Computed values

compound	case	method	remark	result	lab value
brucite (MgH$_{2}$O$_{2}$)	-	PBE+rVV10L	doubtful: it includes the strain energy of another functional's geometry	formation enthalpy -1.79 eV/atom	formation enthalpy -924.3 kJ/mol (at 298 K)
L12 Zr$_{3}$Al	(111) facet, slab thickness = 7.6 Å	DFT-r2SCAN	doubtful: it includes the strain energy of another functional's geometry	surface energy per unit area 1.84 J/m²	-